First-principles data

| crystal | symmetry | method | result | experimental value |
|---|---|---|---|---|
| Ga4SbAs3 | P-43m | DFT-r2SCAN | temperature derivative of the energy gap at 300 K -0.30 meV/K; zero-point renormalization of the band gap -46 meV; band-gap renormalisation ΔEg at T = 300 K -107 meV; Eg(300 K) − Eg(0 K) -61 meV; average electronic dielectric constant 13.00 | - |
| YAlO3 | Pnma | DFT-r2SCAN | temperature derivative of the energy gap at 300 K -0.76 meV/K; zero-point renormalization of the band gap -620 meV; band-gap renormalisation ΔEg at T = 300 K -733 meV; Eg(300 K) − Eg(0 K) -113 meV; average electronic dielectric constant 3.80 | electronic permittivity = 3.7 (orthorhombic distorted perovskite (Pbnm), single crystal, along c, 300 K, spectroscopic ellipsometry) |
| chalcopyrite silver aluminium telluride | - | DFT-r2SCAN | temperature derivative of the energy gap at 300 K -0.32 meV/K; zero-point renormalization of the band gap -59 meV; band-gap renormalisation ΔEg at T = 300 K -123 meV; Eg(300 K) − Eg(0 K) -64 meV; average electronic dielectric constant 7.60 | - |
| MgMoN2 | P63/mmc | DFT-r2SCAN | temperature derivative of the energy gap at 300 K -0.14 meV/K; zero-point renormalization of the band gap -93 meV; band-gap renormalisation ΔEg at T = 300 K -113 meV; Eg(300 K) − Eg(0 K) -20 meV; average electronic dielectric constant 11.20 | - |
| orthorhombic Ca3AsN | - | DFT-r2SCAN | explicit (electron-phonon) part of the temperature derivative of the energy gap at 300 K -0.06 meV/K; electron-phonon zero-point renormalization of the band gap (fixed lattice) -92 meV; phonon-induced band gap shift at 300 K (fixed lattice, including zero-point motion) -93 meV | - |
| SiN2 | Pa-3 | DFT-r2SCAN | slope of Eg(T) at 300 K from lattice expansion alone -0.08 meV/K; zero-point lattice expansion (ZPLE) contribution to the band gap ZPR -68 meV; thermal expansion (TE) correction to the static-lattice bandgap at 300 K -77 meV | - |
| chalcopyrite BeGeAs2 | - | DFT-r2SCAN | explicit (electron-phonon) part of the temperature derivative of the energy gap at 300 K -0.30 meV/K; electron-phonon zero-point renormalization of the band gap (fixed lattice) -62 meV; phonon-induced band gap shift at 300 K (fixed lattice, including zero-point motion) -120 meV | - |
| X1-YSO | - | DFT-r2SCAN | explicit (electron-phonon) part of the temperature derivative of the energy gap at 300 K -0.91 meV/K; electron-phonon zero-point renormalization of the band gap (fixed lattice) -672 meV; phonon-induced band gap shift at 300 K (fixed lattice, including zero-point motion) -810 meV | - |